First-principles data

K$_{2}$HgTe$_{2}$(010) surface (C2/m), 14.1 Å film | SG4 | calculated direct band gap: 1.704 eV
BaZrN2 (P4/nmm) | HSE06 | calculated direct band gap: 2.117 eV [expt.: smallest direct gap = 1.99 eV (298 K, diffuse reflectance)]
Al2AsBi (I-42d), (110) surface, 4.3 Å film | HSE12+SOC | calculated direct band gap: 2.278 eV
Ag2ClBr (I-42d), (110) surface, 10.6 Å film | LDA | calculated direct band gap: 1.414 eV
Cu2MoSe4 (I-42m), sheet, 4 layers | LDA | calculated direct band gap: 1.210 eV
Zn$_{3}$S$_{2}$Se(110) surface (Cmc2$_{1}$), 3.8 Å film | PBEsol+D3(BJ) | calculated direct band gap: 3.001 eV
AlBiS$_{2}$(11-20) surface (R-3m), 7.0 Å film | mBEEF | calculated direct band gap: 0.602 eV
MgPb$_{4}$Se$_{5}$(100) surface (C2/m), 6.1 Å film | HISS+SOC | calculated direct band gap: 1.333 eV
Mg2CdSe2Te (Cmc21), (100) surface, 19.6 Å film | HSE06 | calculated direct band gap: 2.995 eV
RbAlSbH (R3m) | TASK | calculated direct band gap: 3.219 eV
H$_{3}$OBr (R3m), freestanding sheet, 1 layer | LDA | calculated direct band gap: 5.447 eV
NaCdAs(001) surface (Pnma), 8.0 Å film | HSE06 | calculated direct band gap: 0.651 eV
TaIrO$_{4}$ (C2/m) | r2SCAN | calculated direct band gap: 1.508 eV
PdGeS$_{3}$ (Cmc2$_{1}$) | LDA | calculated direct band gap: 0.977 eV
WMoSSe$_{3}$ (P2$_{1}$/m), freestanding sheet, 4 layers | HISS | calculated direct band gap: 2.002 eV | hole effective mass m$_{h}$* harmonically averaged over directions: 0.840 m₀
Hg2ZnTe3 (I-4m2), (100) surface, 9.0 Å film | HSE06 | calculated direct band gap: 1.512 eV